{"compound": "InN", "space_group": "F-43m", "experimental value": "density = 6.97 g/cm³ (cubic, X-ray), a = 4.98 Å (3C, 298 K)", "method": "PBE+D3(BJ)", "density [g cm⁻³]": 6.780, "mean nearest-neighbour distance [Å]": 2.172, "unit-cell parameter a [Å]": 5.016, "d_min(In–any atom) [Å]": 2.172}
{"compound": "CrW3C2N2", "space_group": "Fmm2", "system": "-2.4% biaxial strain in the (001) plane", "method": "PBE", "calculated energy gap [eV]": 0.00}
{"compound": "HfO2", "space_group": "P42/nmc", "system": "at 4 GPa", "experimental value": "HfO2 (monoclinic, P21/c) at ambient pressure: smallest direct gap = 5.61 eV (powder, 300 K, diffuse reflectance)", "method": "HSE06@PBE", "calculated E_g^dir [eV]": 6.598}
{"compound": "Zn5S3SeTe", "space_group": "R3m", "system": "-3.6% biaxial strain in the (0001) plane, other dimensions held", "method": "MACE-MPA-0 (machine-learned potential)", "elastic strain energy [meV atom⁻¹]": 27.12, "mean in-plane normal stress in the tension-positive convention [GPa]": -5.852}